[PBE+U] Zn2Ni3O5 in R-3m, spins ferromagnetic: magnetic moment = 0.60 Bohr magnetons per atom
[DFT (PBE)] InTaO2 in R-3m, P = 15 GPa: DOS near E_F (about ±0.2 eV) = 0.290 states/eV per atom
[PET-OMAD-S (machine-learned potential)] Ga3P2Sb in P3m1, -1% (0001) biaxial strain: energy relative to the unstrained structure = 2.129 meV atom⁻¹, mean in-plane normal stress in the tension-positive convention = -1.478 GPa
[vdW-DF-cx] Sr2HfPbO6 in P4/mmm: calculated minimum vertical band gap = 1.182 eV
[DFT (PBEsol)] InPb2NbO6 in P4/mmm: enthalpy of formation = -1.81 eV/atom
[DFT (PBEsol)] diiron silicide in P6_3/mmc: volume = 10.8 Å3/atom
[rev-vdW-DF2] boron monophosphide in P-6m2, -1% (0001) biaxial strain: CBM effective mass = 0.32 m_e [experiment: unstrained BP (zincblende, F-43m): electron mass = 0.67 m_e (300 K)]
[DFT (PBE)] orthorhombic calcium dichloride in Pnnm, -1.2% (010) biaxial strain (remark: doubtful: the cell may not be fully relaxed): volume = 28.9 Å3/atom [experiment: unstrained CaCl2 (Pnnm): volume = 28.09 Å³/atom (diffraction)]
[rSCAN] W3VSe4Te4 in P3m1 (remark: doubtful: it includes the strain energy of another functional's geometry): enthalpy of formation = -0.40 eV/atom
[DFT (r2SCAN)] HfSe2, sheet, +2.4% uniaxial strain in its plane, at right angles to a shortest lattice vector (remark: without LO-TO splitting): highest phonon wavenumber at q = 0 (without LO–TO splitting) = 225 cm⁻¹
[SevenNet-l3i5 (machine-learned potential)] GeSi4 in R3m, +3% [11-20] uniaxial strain: energy relative to the unstrained structure = 6.868 meV atom⁻¹, uniaxial stress (tension positive) = 3.477 GPa
[SevenNet-l3i5 (machine-learned potential)] KHTa2O6 in R3 (remark: without LO-TO splitting): highest phonon wavenumber at q = 0 (without LO–TO splitting) = 1191 cm⁻¹
[DFT (PBE)] bcc elemental iron, initial structure: Fmmm: volume = 11.3 Å3/atom [experiment: volume = 11.64 Å³/atom (10 K, diffraction)]
[PET-MAD-S 1.6 (machine-learned potential)] rock-salt hafnium(III) nitride: longitudinal acoustic velocity (polycrystalline average) = 5.432 km s⁻¹, aggregate shear-wave velocity V_S = 3.079 km s⁻¹, Debye temperature from elastic wave velocities = 450.0 K [experiment: Debye temperature = 291 K (NaCl type, 298 K, diffraction, X-ray Debye-Waller factors)]
[DFT (PBEsol)] Hf2NbCN2 in I4mm: volume = 11.3 Å3/atom
[LDA (VWN)] LaZrBr2 in R3m, +1% (0001) biaxial strain: mean magnitude of the group velocity on the Fermi surface = 1.004 10⁵ m/s
[DFT (PBEsol)] Ga3Al2N2Sb3 in Imm2: volume = 20.1 Å3/atom
[DFT (PBE)] AlGa5P6 in Cm: calculated VBM–CBM gap = 1.64 eV
[SevenNet-0+D3(BJ) (machine-learned potential)] orthorhombic Ca2Si in Pnma: volume = 26.3 Å3/atom
[DFT (r2SCAN)] GaAl2B3As6 in P3m1: CBM effective mass = 0.21 m_e
[r2SCAN+rVV10] boron nitride in P-6m2 (remark: doubtful: it includes the strain energy of another functional's geometry): energy relative to the P63/mmc phase = -2.79 meV atom⁻¹
[DFT (PBE)] CoNi3Si8 in Cmmm, +1.5% [001] uniaxial strain: volume = 13.3 Å3/atom
[PET-OMAD-S (machine-learned potential)] W3Ge2Si4 in I4/mmm, +0.75% (001) biaxial strain: energy relative to the unstrained structure = 2.156 meV atom⁻¹, mean in-plane normal stress in the tension-positive convention = 3.276 GPa
[GLLB-SC] zinc-blende cadmium(II) telluride, -1.2% [111] uniaxial strain: calculated VBM–CBM gap = 1.28 eV [experiment: unstrained CdTe (F-43m): band gap = 1.45 eV (bulk)]
[HSE06@PBE] InAlN2 in P3m1, +2% biaxial strain in the (10-10) plane, other dimensions held: calculated VBM–CBM gap = 1.78 eV [experiment: Al0.5In0.5N (alloy, wurtzite, P63mc): optical gap = 2.56 eV (film, sputtered on sapphire, degenerate n-type 10^20-10^21 cm-3, Burstein-Moss shifted)]
[DFT (PBE)] CoSi in Fm-3m: volume = 12.6 Å3/atom
[HSEsol] ScInSb2S6, nanosheet: calculated VBM–CBM gap = 1.53 eV
[RPBE] YZnPb in Imma (remark: doubtful: it includes the strain energy of another functional's geometry): enthalpy of formation = -0.24 eV/atom
[GFN1-xTB (tight binding)] Cu4ClI3 in Cm, +1.8% shear deformation between [001] and [010]: calculated minimum vertical band gap = 2.221 eV
[DFT (PBE)] caesium hexafluorobismuthate in R-3: lattice parameter a = 8.247 Å, c-axis lattice parameter = 8.469 Å, density = 4.552 g/cc, average nearest-neighbor distance = 2.184 Å, d_min(Cs–first shell) = 3.191 Å, d_max from Cs to its first coordination shell = 3.440 Å [experiment: a = 7.93, c = 8.27 Å (powder)]
[DFT (PBEsol)] In2GeSiO7 in Cm, -0.8% (100) biaxial strain: calculated minimum vertical band gap = 2.507 eV
[DFT (r2SCAN)] delafossite AgTaN2 in R-3m, +1% equibiaxial strain in (11-20), other strain components zero: average nearest-neighbor distance = 2.110 Å, d_min(Ag–first shell) = 2.126 Å, d_max from Ag to its first coordination shell = 2.126 Å